DFT-HSE06 run on K4Re2OCl10 in I4/mmm finished: calculated band gap = 2.6 eV
r²SCAN+rVV10 run on C32H40N2S2 in P-1, no. 2 finished: calculated band gap = 1.9 eV
DFT-HSE06 run on SnI2O6F2 in P21, no. 4 finished: calculated band gap = 5.0 eV [measured: band gap = 4.08 eV]
DFT-HSE06 run on Cu6FeGeSe8 in F-43m finished: calculated band gap = 0.0 eV
DFT-HSE06 run on C8H7CuIN3 in P-1, no. 2 finished: calculated band gap = 2.6 eV
DFT-HSE06 run on HgZn2NpO6 in P-1, no. 2 finished: calculated band gap = 3.6 eV
DFT-HSE06 run on CrV3Se8 in R-3m finished: calculated band gap = 0.0 eV
DFT-HSE06 run on C8H13Cl2N5O4Zn in P-1, no. 2 finished: calculated band gap = 4.3 eV
DFT-HSE06 run on C11H11NO3S in P-1, no. 2 finished: calculated band gap = 4.5 eV
r²SCAN+rVV10 run on NbSe2IBr in P-1, no. 2 finished: calculated band gap = 1.1 eV
DFT-HSE06 run on Li6MgH8 in Fm-3m, no. 225 finished: calculated band gap = 4.7 eV
r²SCAN+U run on Co3NbO8 in Cc, no. 9 finished: calculated band gap = 1.3 eV
DFT-HSE06 run on α-potassium lutetium tungstate finished: calculated band gap = 5.1 eV
DFT-HSE06 run on Ba2FeSbO6 in Fm-3m finished: calculated band gap = 3.4 eV
DFT-r2SCAN run on MgHfWO6 in P42nm, no. 102 finished: calculated band gap = 3.0 eV
r²SCAN+rVV10 run on Rb2KScBr6 in P21/c, no. 14 finished: calculated band gap = 3.8 eV